According to r2SCAN, the (101) surface of V5GaGe2 [I4/mcm] (4.3 Å film) has a surface energy of 2.00 J/m².
According to LDA, neutral interstitial Sc in Sc2TiGa9 [#123] (relative to the pure elements, supercell of 24 atoms) (remark: doubtful: it includes the strain energy of another functional's geometry) has a formation energy E_f of 2.10 eV.
According to PBEsol, HfIr5Al4 [P4/mmm] has an elastic stiffness constant C33 of 405.4 GPa, an elastic stiffness constant C44 of 120.6 GPa, a ν_H of 0.282, an aggregate compressional wave velocity V_P of 5.269 km s⁻¹, a v_t (polycrystal) of 2.902 km s⁻¹ and a θ_D^el of 399.0 K.
According to HSE06, LaYbS3 [#63] (remark: 4f levels left out) has a calculated E_g of 1.57 eV. As measured, LaYbS3 (Pnma) has a band gap of 1.6 eV (diffuse reflectance).